At the DFT-PBEsol level, the potassium aluminum fluoride K₂AlF₆ (P3̄m1, no. 164) shows a bulk elastic modulus of 29 GPa.
According to PET-MAD-S 1.6 (machine-learned potential), vanadium aluminium carbide (V₂AlC) (R3m, no. 160) has a bulk elastic modulus of 160 GPa. Experiment gives V2AlC (P63/mmc) a bulk modulus of 152 GPa (polycrystal, ultrasonic speeds of sound).
According to DFT-PBEsol, intermetallic Pd₅CuIn₄ (P4/mmm, no. 123) has a bulk elastic modulus of 146 GPa.
At the MACE-MPA-0 (machine-learned potential) level, HfZr₃N₄O₂ (Amm2, no. 38) shows a bulk elastic modulus of 131 GPa.
According to DFT-HSE06, CsRb₂Ag₃AsP (R3m, no. 160) has a bulk elastic modulus of 22 GPa.
At the rVV10 level, the tantalum molybdenum sulfide TaMoS₄ (Pmma, no. 51) shows a bulk elastic modulus of 55 GPa.
According to DFT-PBEsol, BaIn3Bi2 (C2/m) has a bulk elastic modulus of 23 GPa.
According to rVV10, CaPb2O2Cl2 (C2/m) has a bulk elastic modulus of 32 GPa.
According to DFT-PBEsol, Zn₁₂SbAs₇O₂₄ (P1, no. 1) has a bulk elastic modulus of 28 GPa.
At the DFT-PBEsol level, PbFe2HfO6 (Amm2) (remark: not the ground state) shows a bulk elastic modulus of 62 GPa.
At the DFT-PBEsol level, FeCo6Ga5 (Cmmm) shows a bulk elastic modulus of 204 GPa.
At the DFT-HSE06 level, intermetallic La₄Zn₃Ga (R3̄m, no. 166) shows a bulk elastic modulus of 48 GPa.
At the PET-OMat-S (machine-learned potential) level, the barium zinc bismuth antimonide Ba₄Zn₂BiSb₃ (Cm, no. 8) shows a bulk elastic modulus of 28 GPa.
At the rVV10 level, Mo₂SSe₂Te (C2/m, no. 12) shows a bulk elastic modulus of 47 GPa.
At the EAM (force field) level, Cr3Si-type Mo₃Pt shows a bulk elastic modulus of 260 GPa.
At the PET-MAD-S 1.6 (machine-learned potential) level, intermetallic BaSr₂Ca₄ (P3m1, no. 156) shows a bulk elastic modulus of 13 GPa.
At the SevenNet-l3i5 (machine-learned potential) level, the strontium magnesium oxide SrMg₂O₃ (Immm, no. 71) shows a bulk elastic modulus of 108 GPa.
According to DFT-r2SCAN, the zirconium ruthenium selenide Zr₆RuSe₂ (P6̄2m, no. 189) has a bulk elastic modulus of 126 GPa.
According to PET-OMat-S (machine-learned potential), intermetallic Ag₄In₅ (C2/m, no. 12) has a bulk elastic modulus of 47 GPa.
At the PET-MAD-S 1.6 (machine-learned potential) level, the strontium lead telluride SrPb₂Te₃ (Immm, no. 71) shows a bulk elastic modulus of 39 GPa.
At the PET-MAD-S 1.6+D3(BJ) (machine-learned potential) level, SiTeI (C2/m, no. 12) shows a bulk elastic modulus of 16 GPa.
At the PET-OMat-S (machine-learned potential) level, intermetallic LaScCu₂Ni₂ (P3̄m1, no. 164) shows a bulk elastic modulus of 85 GPa.
According to DFT-PBEsol, In4AlP4As (I-4m2) has a bulk elastic modulus of 68 GPa.
According to DFT-HSE06, intermetallic TaIrCo (P6₃/mmc, no. 194) has a bulk elastic modulus of 313 GPa.